Computed values

Ta<sub>2</sub>AgBa<sub>3</sub>O<sub>9</sub> in No. 12 was studied in r²SCAN, where its energy of formation equals -2.86 eV per atom.
Within r²SCAN, KTa(PO4)2 in P-3 is found to have an energy of formation of -2.66 eV per atom.
AlMnNi<sub>2</sub> in No. 139 was studied in r²SCAN, where its energy of formation equals -0.51 eV per atom. In experiments on AlMnNi2 (alloy, Pm-3m), the formation enthalpy is -128 kJ/mol (high-temperature direct reaction calorimetry).
AgMgLa<sub>6</sub> in No. 139 was studied in r²SCAN, where its energy of formation equals -0.09 eV per atom.
Within r2SCAN+rVV10, SnGa<sub>2</sub>LiBr<sub>5</sub> in No. 36 is found to have an energy of formation of -0.86 eV per atom.
Within r²SCAN, CaGeSi in No. 10 is found to have an energy of formation of -0.49 eV per atom.
Within r2SCAN+rVV10, Ba<sub>6</sub>N<sub>3</sub>IBr<sub>2</sub> in No. 164 is found to have an energy of formation of -1.43 eV per atom.
NiVGe in No. 194 was studied in r²SCAN, where its energy of formation equals -0.36 eV per atom.
ScLa<sub>3</sub> in No. 139 was studied in r²SCAN, where its energy of formation equals 0.05 eV per atom.
taaffeite (Al<sub>8</sub>BeMg<sub>3</sub>O<sub>16</sub>) was studied in r²SCAN, where its energy of formation equals -3.23 eV per atom.
NiHgF<sub>6</sub> in No. 148 was studied in r2SCAN+U, where its energy of formation equals -1.61 eV per atom.
C<sub>28</sub>H<sub>24</sub>O<sub>4</sub> in No. 2 was studied in r2SCAN+rVV10, where its energy of formation equals -0.12 eV per atom.
Within r²SCAN, Na<sub>2</sub>AlSi<sub>3</sub>O<sub>9</sub>H in No. 2 is found to have an energy of formation of -2.75 eV per atom.
ordered BiGa<sub>0.5</sub>Al<sub>0.5</sub>O<sub>3</sub> in No. 14 was studied in r²SCAN, where its energy of formation equals -1.93 eV per atom.
In<sub>3</sub>AuY<sub>3</sub> in No. 12 was studied in r²SCAN, where its energy of formation equals -0.69 eV per atom.
Within r2SCAN+rVV10, ErTbCl<sub>6</sub> in No. 5 is found to have an energy of formation of -2.68 eV per atom.
Within r2SCAN+U, UCaKBr<sub>6</sub> in No. 163 is found to have an energy of formation of -2.02 eV per atom.
Within r²SCAN, SnOsPa in No. 189 is found to have an energy of formation of -0.45 eV per atom.
TlCsGeSe<sub>2</sub>S in No. 2 was studied in r2SCAN+rVV10, where its energy of formation equals -0.79 eV per atom.
Within r²SCAN, CePbSr<sub>4</sub>O<sub>8</sub> in No. 10 is found to have an energy of formation of -2.80 eV per atom.
Within r²SCAN, ReMgSr<sub>2</sub>O<sub>6</sub> in No. 12 is found to have an energy of formation of -2.72 eV per atom.
Within r²SCAN, Pt<sub>4</sub>RhFe<sub>3</sub> in No. 51 is found to have an energy of formation of -0.28 eV per atom.
Within r²SCAN, TiHfP in No. 189 is found to have an energy of formation of -1.18 eV per atom.
UGaBr<sub>6</sub> in No. 12 was studied in r2SCAN+rVV10, where its energy of formation equals -1.20 eV per atom.